Calculations on Al₃As₃Ga₄Sb₄ in R3m, no. 160 with PET-OMAD-S (machine-learned potential) yield a c44 of 27.37 GPa, a Poisson's ratio ν_H in the Hill approximation of 0.266, an empirically predicted hardness H_V of 4.569 GPa, a polycrystalline longitudinal elastic wave velocity v_l of 4.420 km s⁻¹, a transverse wave speed c_T in a polycrystalline solid of 2.498 km s⁻¹ and a θ_D from elastic constants of 278.4 K.
Calculations on Al₂Ga₂N₃P in Cmm2, no. 35 with AM05 yield a calculated band gap E_g of 0.24 eV.
With r2SCAN+SOC, we obtain for Al₂Ru₃W in P4/mmm, no. 123 (+2% biaxial strain in the (100) plane) a calculated band gap E_g of 0.00 eV.
With HSE, we obtain for In2NAs in P3m1 (+1.5% biaxial strain in the (10-10) plane) a calculated band gap E_g of 0.00 eV.
Calculations on MoO₄W in Cmmm, no. 65 (-2.25% uniaxial strain along [001]) with HSE yield a calculated band gap E_g of 0.00 eV.
With r2SCAN+D4, we obtain for O₄SiZn₂-III (+1.5% shear strain between [001] and [010]) a total energy per atom referenced to zero strain of 0.360 meV atom⁻¹ and a σ_shear of 0.631 GPa.
With GGA-PBEsol, we obtain for Hg₂Se₄TeZn₃ in R3m, no. 160 a mean atomic volume of 26.0 Å³/atom.
Calculations on Sr3CaBr8 in I4/mmm with SevenNet-0 (machine-learned potential) yield a modulus of rigidity (Hill average) of 9.15 GPa, a Young's modulus E in the Hill approximation of 24.87 GPa, a c11 of 58.40 GPa, a c12 of 15.14 GPa, a c13 of 15.02 GPa and a c33 of 58.51 GPa.
With GGA-PBEsol, we obtain for IrLaSr₂Y in P4/mmm, no. 123 a ρλ perpendicular to the c-axis of 33.17 10⁻¹⁶ Ω m², an out-of-plane (c-axis) ρλ product of 27.99 10⁻¹⁶ Ω m², a Poisson's ratio ν_H in the Hill approximation of 0.309, a polycrystalline longitudinal elastic wave velocity v_l of 3.368 km s⁻¹, a transverse wave speed c_T in a polycrystalline solid of 1.771 km s⁻¹ and a θ_D from elastic constants of 176.6 K.
With GGA-PBEsol, we obtain for I₂KTl in R3m, no. 160 (+1.5% uniaxial strain along [11-20]) a static relative permittivity of 9.9.
With LDA, we obtain for F₄K₃Rb in Cmmm, no. 65 (remark: doubtful: it includes the strain energy of another functional's geometry) a formation energy per atom of -2.87 eV atom⁻¹.
With PBE0+SOC, we obtain for Ag₂CaS₂ in P-3m1, no. 164 (on the lattice of SrAg2S2) a calculated band gap E_g of 2.48 eV.
Measurements on VB2 (P6/mmm) find a formation enthalpy of -0.733 eV per atom (at 298 K, by solute-solvent drop calorimetry). Calculations on VB2 in R-3m with RPA@r2SCAN yield a formation energy per atom of -0.62 eV atom⁻¹.
Calculations on Ba₃Bi₂Sb₂SrZn₂ in Pm, no. 6 with HSE12s yield a mean atomic volume of 36.5 Å³/atom.
Calculations on Hf₃SeTe₅ in R3, no. 146 (on the lattice of Ti3Te5Se) with rVV10 yield a lowest optical phonon frequency at Γ (imaginary shown as negative) of 68.83 1/cm.
Calculations on AgCsRbSb in Ama2, no. 40 (+3% biaxial strain in the (001) plane, other dimensions held) with r²SCAN yield a mean NN distance of 3.260 Å, a shortest Ag–neighbor distance in the first coordination shell of 2.718 Å and a longest Ag–X distance (X = first-shell neighbor) of 2.718 Å.
In experiments on O2Si (C2221), the volume is 15.08 Å³/atom (diffraction). Calculations on O₂Si in C222₁, no. 20 with r2SCAN+D3(BJ) yield a mean atomic volume of 14.4 Å³/atom.
With HSE, we obtain for Zr8AgAuIn2 in C2/m (+1% biaxial strain in the (001) plane) a calculated band gap E_g of 0.00 eV.
Calculations on TaVSi2Sb2 in P4mm with r²SCAN yield a DOS near E_F (about ±0.2 eV) of 0.203 states/eV per atom.
With GGA-PBEsol, we obtain for CLiN in R3m, no. 160 a highest Gamma-point phonon wavenumber of the calculated cell of 2132 1/cm.
With SevenNet-l3i5 (machine-learned potential), we obtain for Ag₂Cu₃Pt in P2/m, no. 10 an incompressibility of 145 GPa.
Calculations on CaHfSb₂ in R3m, no. 160 (on the lattice of CaTiSb2) with r²SCAN (remark: without LO-TO splitting) yield an ω_max(Γ) of 217 1/cm.
With PBEsol+D3(BJ), we obtain for Al₃As₈B₂Ga₃ in R3m, no. 160 an electron effective mass of 0.25 m₀.
Calculations on BaAg4Sb2 in R-3m with OFR2 yield a mean atomic volume of 23.9 Å³/atom.
Calculations on Hf₂SSe₅Zr in P3m1, no. 156 (on the lattice of ZrPt2SSe5) with r2SCAN+D3(BJ) yield a lowest optical phonon frequency at Γ (imaginary shown as negative) of 36.72 1/cm.
With GGA-PBEsol, we obtain for As₄In₅P in Imm2, no. 44 a modulus of rigidity (Hill average) of 27.49 GPa, a Young's modulus E in the Hill approximation of 71.16 GPa, a Poisson's ratio ν_H in the Hill approximation of 0.294, an empirically predicted hardness H_V of 4.151 GPa, a polycrystalline longitudinal elastic wave velocity v_l of 4.163 km s⁻¹ and a transverse wave speed c_T in a polycrystalline solid of 2.247 km s⁻¹.
With MEAM (force field), we obtain for Nb in Fddd, no. 70 (remark: doubtful: it relaxed to a cell whose proportions differ from the given one's by over 8%) a lowest optical phonon frequency at Γ (imaginary shown as negative) of 75.05 1/cm.
With r²SCAN, we obtain for AuInSe4 in C2/m a formation energy per atom of -0.23 eV atom⁻¹.
Calculations on MgPb₄Se₄Te in I4/m, no. 87 with r²SCAN yield a lowest optical phonon frequency at Γ (imaginary shown as negative) of 23.46 1/cm.
As measured, Al2CaS4 (Fddd) has a band gap of 4.83 eV (single crystal, 13 K, optical absorption). Calculations on Al₂CaS₄ in R-3m, no. 166 with HSE06+D3 yield a calculated band gap E_g of 2.79 eV.
With r²SCAN, we obtain for Cs₄Pt₂S₂SeTe in Cm, no. 8 (at 2 GPa) a lowest optical phonon frequency at Γ (imaginary shown as negative) of 38.73 1/cm, a mean high-frequency relative permittivity of 5.764 and a long-wavelength refractive index n_∞ averaged over polarisation directions of 2.401.
With r²SCAN, we obtain for BeHg3Se2Te2 in Cmm2 a formation energy per atom of -0.29 eV atom⁻¹.